formula	space group	system	functional	result	measured
Zn2Sn2As3P	C2	(20-1) surface	r²SCAN+rVV10	surface energy 0.8 J/m2	-
alpha-HO2Sc	No. 62	-	r²SCAN+rVV10	volume 10 Å³/atom	-
MnFe3Al	P21/c	(12-3) surface	r2SCAN	surface energy 2.1 J/m2	-
Cu2CdSnTe4	I-42m	-	HSE06+D3	formation energy -0.2 eV/atom	-
pyrochlore Gd2Mo2O7	-	-	r2SCAN	bulk modulus 199 GPa	bulk modulus = 151.8 GPa (powder, 295 K, synchrotron XRD in a diamond anvil cell)
LaSrTe2	No. 164	-	r2SCAN	bulk modulus 45 GPa	-
LiNiO2	No. 12	-	r²SCAN+DMFT at 600 K, paramagnetic	largest instantaneous local moment along one axis by DMFT 1.29 μB; paramagnet's largest lasting local moment along one axis by DMFT 0.96 μB	-
YMoFe11	Imm2	(103) surface	r2SCAN	surface energy 2.3 J/m2	-
Ga4Ti5	No. 193	-	r2SCAN	volume 16 Å³/atom	volume = 16.21 Å³/atom (diffraction)
Cl6MoTl2	No. 139	-	r2SCAN	volume 27 Å³/atom	-
Li3Sb4V2	No. 194	(10-12) surface plane	PBEsol	surface energy 0.9 J/m2	-
Cu3Au-type MnPt3	-	(1 1 1) surface plane	r2SCAN	surface energy 1.8 J/m2	-
S5Sc6	No. 12	-	PBEsol	density 3.60 g/cm³; energy above competing phases -6 meV/atom; states at Fermi level 0.41 per eV per atom	-
SrV2O5	Pmmn	-	r²SCAN+U	magnetic moment 0.0 μB/atom	-
A15 GeMo3	-	-	r2SCAN	volume 15 Å³/atom	-
CdGeLi2S4	No. 82	(1 1 0) surface plane	r2SCAN	surface energy 0.6 J/m2	-